[r2SCAN, from the optical spectrum] tetragonal Sc3TiNi4 (P4/mmm): free-carrier plasma energy = 4.84 eV
[r2SCAN, at 300 K with vibrations] A15 Nb3Au: mean atomic volume at room temperature (r²SCAN, lattice vibrations included) = 17.90 Å³/atom; vs experiment: volume = 17.56 Å³/atom (diffraction)
[r²SCAN] Sc11Mg9Rh4 (Cmmm): width of the photon-energy interval showing hyperbolic behaviour = 0.00 eV, CIELAB chroma C*ab = 2, L* = 78.1, colour coordinate a* = 1, CIE b* = 2, minimum ħω_p over polarizations = 2.11 eV
[r²SCAN] MnAu4 (I4/m), (231) surface: work function = 4.8 eV
[r²SCAN] rhombohedral Sr4CaO5 (R-3m): net spin moment = 0.0 μB/atom
[HSE] rhombohedral Sr4MnTi3O12 (R-3m), temperature: 300, grain: 50 (remark: without scattering by spins): lattice thermal conductivity (LTC) along the highest-LTC direction, HSE06-BTE, 300 K = 5.82 W/m·K, isotropic average of κl at room temperature in the absence of isotopic disorder (HSE06 Boltzmann transport calculation) = 5.77 W/m·K, phonon thermal conductivity along a at room temperature from the BTE with HSE06 force constants = 5.73 W/m·K, BTE-calculated LTC along the b axis at room temperature using HSE06 = 5.73 W/m·K, c-axis κl at room temperature obtained by solving the BTE at the HSE06 level = 5.82 W/m·K
[r²SCAN] cubic Mg2IrAl (F-43m): rigidity modulus = 43 GPa, E = 114 GPa
[r2SCAN+U] monoclinic Bi3FeO7 (P2_1): volume = 14 Å³/atom
[r²SCAN] trigonal PdAs2O6 (P-31m): B0 = 167 GPa
[r²SCAN] orthorhombic Mn3FeRh2As3 (Amm2): rigidity modulus = 54 GPa, E = 142 GPa
[r2SCAN+U] LiNiNbO4 (P4122): volume = 11 Å³/atom
[r²SCAN] orthorhombic Ba2LaO3 (Immm): clean-limit λL (r2SCAN, SOC-corrected where applicable) = 61 nm, clean-limit coherence length (r2SCAN, with any SOC correction) = 1032 nm, product λ⟨ω²⟩ of EPC constant and mean square phonon frequency in r2SCAN, with any SOC correction = 253 meV², logarithmic average phonon frequency ω_log in r2SCAN, including any spin-orbit correction = 18.8 meV, clean-limit depairing current density = 2.65 MA/cm²
[r²SCAN] (11-23) hexagonal Sc2Fe3Al surface (P6_3/mmc): γ_surf = 1.9 J m⁻²
[a fit to the RPA's screening (on r2SCAN's bands)] rock-salt CaTe: inverse screening radius = 1.18 Å⁻¹
[r²SCAN] CaHgZn2S4 (I-42m): net spin moment = 0.0 μB/atom
[r²SCAN] orthorhombic ZrFeCo (Imma): mass density = 7.90 g/cm^3, formation energy ΔEcp relative to the most competing phases = 48 meV per atom, crystal binding energy relative to isolated atoms = 5.22 eV/atom, density of states at the Fermi level = 0.73 per eV per atom
[HSE] tetragonal CuAlBr4 (P-42c): theoretical minimum direct band gap = 4.11 eV; vs experiment: optical gap = 4.39 eV (powder, diffuse reflectance onset)
[r²SCAN] Pb2HfZrO6 (Cm): net spin moment = 0.0 μB/atom
[r2SCAN+U] Dy2NiReO6 (P21/c): volume = 12 Å³/atom
[r²SCAN] triclinic Na2Mg3Mo4O16 (P1) (remark: or more): heaviest principal electron mass = 50 m₀, hole effective mass in the heaviest direction = 50 m₀
[r²SCAN] Zn2HfO4 (C2/m): volume = 13 Å³/atom
[GGA-PBEsol] Mg6SiO8 (Fm-3m): high-frequency dielectric constant ε∞ = 3.08, min ω_opt(Γ) = 213 cm-1, highest Γ-point phonon frequency including LO–TO splitting = 780 cm-1, mean infrared-active phonon frequency = 414 cm-1
[r2SCAN with the gap of HSE06, with independent particles] orthorhombic AgAlTeS (I2_12_12_1): n_max at 1310 nm = 2.56
[r²SCAN] Hf3AlB8 (P6/mmm): degree of cancellation of the positive thermal expansivity contribution by negative-γ phonon modes at room temperature (r2SCAN meta-GGA) = 0.00 %, αV/3 at room temperature (r2SCAN, full QHA) = 6.5 ppm/K